| Crystal | Space group | System | expt. | Method | Remark | Result |
|---|---|---|---|---|---|---|
| Co3 Fe1 Mn1 Ni3 | P-4m2 | - | - | vdW-DF2 | - | average volume per atom 12.2 Å^3/atom |
| Bi1 Li2 Nb1 O6 | R-3 | +2.4% equibiaxial strain in (0001) | - | MS2 | - | calculated energy gap 1.58 eV |
| Hg1 I1 P1 Zn1 | Pmm2 | +1% equibiaxial strain in (001) | - | PBEsol | - | unit-cell edge length a 4.152 Å; length of lattice vector b 4.472 Å; lattice parameter c 6.100 Å; mass per unit volume 6.215 g/cm^3; mean NN distance 2.473 Å; minimum first-shell coordination distance d_min of Zn 2.329 Å |
| Si1 Sn1 | P3m1 | - | - | vdW-DF-cx | - | DOS near EF (about ±0.2 eV) 0.164 states/eV per atom |
| Cr1 Mo1 N2 | P3m1 | -3% [1-100] uniaxial strain, lateral dimensions fixed | - | LDA | - | DOS near EF (about ±0.4 eV) 0.536 states/eV per atom |
| CdI2-type TiTe2 | - | - | - | optB88-vdW | - | DOS near EF (about ±0.2 eV) 0.464 states/eV per atom; average Fermi velocity 4.511 10⁵ m/s |
| Al8 Co1 Y2 | P4/mmm | external pressure of 5 GPa | - | PBE | - | DOS near EF (about ±0.4 eV) 0.312 states/eV per atom |
| Ni3 Sb4 Zr3 | I-43d | external pressure of 7.5 GPa | - | r2SCAN | - | min. optical phonon freq. at Γ (imag. as negative) 98.16 cm⁻¹ |
| Mo1 O4 W1 | P21/c | - | - | LAK | doubtful | DOS near EF (about ±0.4 eV) 0.328 states/eV per atom |
| YInN2 | Cmmm | - | - | PBEsol | - | mh* (harmonic average over directions) 0.493 m_0 |
| Al1 Ga1 O3 | R32 | R32 ordering, 71% unlike pairs | Al1 Ga1 O3 (alloy, R-3c): band gap 6.45 eV (film, XPS energy-loss onset) | mBJ | - | calculated energy gap 5.96 eV |
| Fe1 P8 W1 | P-31c | - | - | PBE | - | average volume per atom 14.5 Å^3/atom |
| MgInAlO4 | R3m | +0.5% uniaxial strain along [0001] | - | PBEsol | - | average volume per atom 11.2 Å^3/atom |
| Pb2 S3 Se1 Sn2 | R3m | - | - | LDA | - | compression modulus 62 GPa |
| F6 Mg1 Rb2 Zn1 | P4/mmm | ε_biax = +1.5% in the (001) plane, all other strains zero | - | PBEsol | - | calculated energy gap 4.46 eV |
| Ga5 N6 Sc1 | R3 | - | - | MACE-MPA-0 (machine-learned potential) | - | compression modulus 149 GPa |
| As1 F6 Rb1 | R-3 | - | - | HSE06 | - | calculated minimum direct energy gap 7.691 eV |
| Co6 Nb1 Ta1 | P4/mmm | - | - | PBEsol | - | DOS near EF (about ±0.2 eV) 0.987 states/eV per atom; Hill-averaged shear modulus GH 146.5 GPa; isotropic Young's modulus in the Voigt–Reuss–Hill (VRH) scheme 371.9 GPa; C11 406.9 GPa; C12 199.3 GPa; C13 199.1 GPa |
| Ba1 Ni8 Sn2 Zr1 | Cmmm | -2.25% [100] uniaxial strain, lateral dimensions fixed | - | PBE | - | mean NN distance 2.537 Å; minimum first-shell coordination distance d_min of Zr 2.761 Å; maximum distance from Zr to its first-shell neighbors 3.275 Å |
| rhombohedral perovskite BiAlO3 | - | - | - | MACE-MPA-0 (machine-learned potential) | - | average volume per atom 11.6 Å^3/atom |
| ZrSnSe4 | - | sheet, +2.4% uniaxial strain in its plane, at right angles to a shortest lattice vector | - | RPBE | - | work function 5.86 eV |
| Al1 B3 P2 Sb2 | Amm2 | - | - | PBEsol | - | average volume per atom 16.9 Å^3/atom |
| Mo2S3Te | - | sheet, -1.5% biaxial strain in its plane | - | PBE | - | me* 1.06 m_0 |
| Mo3 Te8 W1 | Pmm2 | - | - | GLLB-SC | doubtful | me* 0.49 m_0 |